Computed values

Q: What does r2SCAN + spin-orbit coupling give for hexagonal lithium peroxide (P6₃/mmc)?
A: The r2SCAN gap with the coupling is 2.82 eV.
Experimentally, Li2O2 (P63/mmc) has an optical gap of 3.0 eV (powder, 295 K, UV/Vis diffuse reflectance).

Task: estimate the r2SCAN+rVV10 result for K₈Sb₂Se (Immm).
Answer: hole mass (along a) 1.5 m_e, hole mass (along c) 4.7 m_e and hole mass (along b) 6.1 m_e

Task: estimate the r2SCAN result for Au₃InSr₂ (Fmmm).
Answer: absorption of a small sphere in water (400 to 700 nm) 33 μm²/μm³ and absorption of a small sphere in water (700 to 1350 nm) 11 μm²/μm³

Task: estimate the r2SCAN+rVV10 result for C₂H₄O₆P₂Sn₂ (P2₁/c).
Answer: volume 12.2 Å³ per atom
When it is measured, the volume is 12.44 Å³/atom (293 K, diffraction).

Q: What does r2SCAN give for Ir₂LaSn₂ (P2₁/m)?
A: The width of hyperbolic range is 0.00 eV and the mean interband ε2 from 800 to 2500 nm is 37.

Q: What does r2SCAN give for GeS₂SeY₄ (P2/m)?
A: The permittivity at 633 nm (ε1) is 3.2 and the permittivity at 633 nm (ε2) is 5.7.

Q: What does r2SCAN give for Gd3Ru (Pnma)?
A: The states at the Fermi level per eV per atom of its element (Gd 5d) is 0.74, the states at the Fermi level per eV per atom of its element (Gd 4f) is 0.025 and the states at the Fermi level per eV per atom of its element (Ru 4d) is 0.39.

Task: estimate the r2SCAN+U+rVV10 shifted to the HSE06 gap result for MnInBr3 (Pnma).
Answer: theoretical onset above band gap 0.41 eV, onset of direct absorption at 10 per μm 3.72 eV, direct absorption at 589 nm 0.00 per μm and efficiency of an ideal solar cell 0.5 μm thick by direct absorption 5.1 %